Simulation summary

crystal	space group	functional	energy of formation [eV per atom]	experiment
Fe2 Pt1	I41/amd	r²SCAN	-0.2	-
Na3WN3	Cc	HSE06+D3	-0.5	formation enthalpy -358.7 kJ/mol (high-temperature calorimetry)
Al1 O4 Pt1	I41md	r²SCAN	-1.7	-
In1 Na1 Te4 Zn2	I-4	r2SCAN+rVV10	-0.6	-